{"compound": "Tl2Te", "space_group": "P-3m1, trigonal", "method": "HSE06", "calculated band gap [eV]": 0.4}
{"compound": "AgAl", "space_group": "Cmme, orthorhombic", "method": "HSE06", "calculated band gap [eV]": 0.0}
{"compound": "BaO3", "space_group": "Aea2", "system": "at 10 GPa", "method": "PBEsol", "calculated band gap [eV]": 2.8}
{"compound": "FeO4", "space_group": "I-42m, tetragonal", "system": "P = 6 GPa", "method": "optB88-vdW", "calculated band gap [eV]": 0.2}
{"compound": "PS", "space_group": "C2/c, monoclinic", "method": "rVV10", "calculated band gap [eV]": 1.8}
{"compound": "CaLa2SnC", "space_group": "P4/mmm", "method": "HSE06", "calculated band gap [eV]": 0.0}
{"compound": "ZnBeSe2", "space_group": "I-42d, tetragonal", "system": "shear strain of +3% between the [110] and [001] directions", "method": "PBEsol+D3", "calculated band gap [eV]": 2.4}
{"compound": "Bi2OS2", "space_group": "P4/nmm, tetragonal", "system": "(001)-plane biaxial strain: +2%", "measured": "unstrained Bi2OS2 (tetragonal layered, CeOBiS2 type, P4/nmm): band gap 0.99 eV (powder, diffuse reflectance)", "method": "mBEEF", "calculated band gap [eV]": 1.1}
{"compound": "ZrGe2S5Te", "space_group": "Cm, monoclinic", "method": "HSE06", "calculated band gap [eV]": 1.2}
{"compound": "PbZrO3", "space_group": "P21/m, monoclinic", "system": "P = 8 GPa", "method": "LDA", "calculated band gap [eV]": 2.7}
{"compound": "KBaTa2O6", "space_group": "Fm-3m", "method": "HSE06", "calculated band gap [eV]": 0.0}
{"compound": "BaGa2Te4", "space_group": "Cccm, orthorhombic", "system": "in the SrGa2Te4 lattice", "method": "DD-PBE0", "calculated band gap [eV]": 1.2}